1. GaCoF$_6$ (space group R-3): PBEsol transverse acoustic velocity v$_T$ in polycrystalline form 3.050 km s⁻¹, Θ$_D$ (elastic) 434.4 K
2. Bi$_4$Se$_3$STe$_2$ (space group Pm): r2SCAN (remark: doubtful) hole conductivity effective mass (directional harmonic mean) 0.426 m0
3. Hf$_4$N$_4$AtBr$_3$ (space group Fmm2): r2SCAN+D3(BJ) E$_f$ -1.93 eV atom⁻¹
4. SrMgGa3 (space group I-4m2): HSE12 (remark: without LO-TO splitting) highest optical phonon frequency at Γ 247 cm^-1
5. Hf$_2$TiFe$_6$Sn$_3$ (space group Immm): PBEsol longitudinal sound velocity v$_l$ (polycrystalline) 5.733 km s⁻¹, transverse acoustic velocity v$_T$ in polycrystalline form 3.288 km s⁻¹, Θ$_D$ (elastic) 451.0 K
6. Ba$_2$NiCu (space group R3m): LDA (remark: doubtful: it includes the strain energy of another functional's geometry) E$_f$ 0.02 eV atom⁻¹
7. Hf2SiO (space group P63/mmc): HSE06 DOS within ~0.2 eV of E$_F$ 0.251 states/eV per atom
8. ZrPd$_5$As (space group P4/mmm): r2SCAN+rVV10 calculated band gap E$_g$ 0.00 eV
9. La4TeSe3At4 (space group Cm): PET-MAD-S 1.6+D3(BJ) (machine-learned potential) (remark: without LO-TO splitting) highest optical phonon frequency at Γ 187 cm^-1
10. La$_2$NiTe (space group R-3m): HSE03 calculated band gap E$_g$ 0.00 eV
11. Ru$_3$Pt$_2$Ni (space group P4/mmm): r2SCAN (remark: without LO-TO splitting) highest optical phonon frequency at Γ 249 cm^-1
12. NaBZrO4 (space group I-4): PBEsol B$_0$ 53 GPa
13. cubic LaAlO$_3$ (space group Pm-3m): OFR2 volume 10.7 Å^3/atom [measured: volume 11.11 Å³/atom (diffraction)]
14. Nb$_2$WMo$_2$ (space group I4/mmm): r2SCAN ρ$_{ab}$ (phonon-limited, 300 K) 4.934 μΩ-cm, phonon contribution to the c-axis resistivity at 300 K 6.562 μΩ-cm, electron-phonon coupling constant λ 0.286, electron MFP at 300 K 15.60 nm
15. Cu2HgGeS2Te2 (space group Fmm2): PET-MAD-S 1.6 (machine-learned potential) (remark: without LO-TO splitting) highest optical phonon frequency at Γ 302 cm^-1
16. W8AlB3 (space group P422): r2SCAN (remark: doubtful: the cell and its end members may not have kept one structure) ΔH$_{mix}$ relative to W$_2$B (I4/mcm) and W$_2$Al (I4/mcm) 44.13 meV per atom
17. Sr2PtZnN (space group P4/mmm): HSE06 calculated band gap E$_g$ 0.00 eV
18. Cd$_4$MgS$_4$Se (space group R3m): r2SCAN hole conductivity effective mass (directional harmonic mean) 0.442 m0
19. SrTiIrIn (space group F-43m): PET-OMat-S (machine-learned potential) (remark: without LO-TO splitting) highest optical phonon frequency at Γ 192 cm^-1
20. CuPt-ordered GaAlAs$_2$: HSE06 calculated direct band gap 1.329 eV
21. Sc$_4$NiCu$_3$ (space group P4/mmm): TM DOS within ~0.2 eV of E$_F$ 0.729 states/eV per atom
22. SrSnF$_6$ (space group R-3): PBEsol E$_f$ -3.08 eV atom⁻¹
23. Ta$_2$Se (space group P4/nmm), -0.8% uniaxial strain along [110]: rVV10 volume 19.7 Å^3/atom [measured: unstrained Ta2Se (P4/nmm): volume 18.67 Å³/atom (diffraction)]
24. ZrSnO$_4$ (space group I4$_1$md): MS1 E$_f$ -2.64 eV atom⁻¹
25. Mg$_2$ScPt$_3$ (space group P4/mmm): LDA DOS within ~0.2 eV of E$_F$ 0.301 states/eV per atom
26. Y$_2$ScAu$_3$O$_6$ (space group C2/m): r2SCAN volume 15.5 Å^3/atom
27. MgBeGe$_2$P$_4$ (space group I-4), -2.4% biaxial strain in the (001) plane: LDA E(ε) − E(0) 8.906 meV per atom, mean in-plane stress (negative in compression) -3.178 GPa
28. TiCu (space group Pmma): rMS-RPBEl DOS within ~0.2 eV of E$_F$ 0.791 states/eV per atom, Fermi-surface average of v$_F$ 2.771 10⁵ m/s, spin polarization near the Fermi level 15.72 %, largest single-site spin moment (m$_{max}$) 0.639 μB
29. Zr$_2$CoNi (space group P2$_1$/m), at 8 GPa: HISS DOS within ~0.2 eV of E$_F$ 0.564 states/eV per atom
30. Mg3Sn3Zn2O8 (space group P4mm): PBEsol E$_f$ -1.69 eV atom⁻¹
31. CoIn2SnBi (space group P3m1): LDA (VWN) calculated band gap E$_g$ 0.00 eV
32. Cu3Au-type MnNi$_3$, -2% uniaxial strain along [110]: HSE12s calculated band gap E$_g$ 0.00 eV [measured: unstrained MnNi3 (ordered fcc, Pm-3m): band gap 0 eV (metallic, no gap)]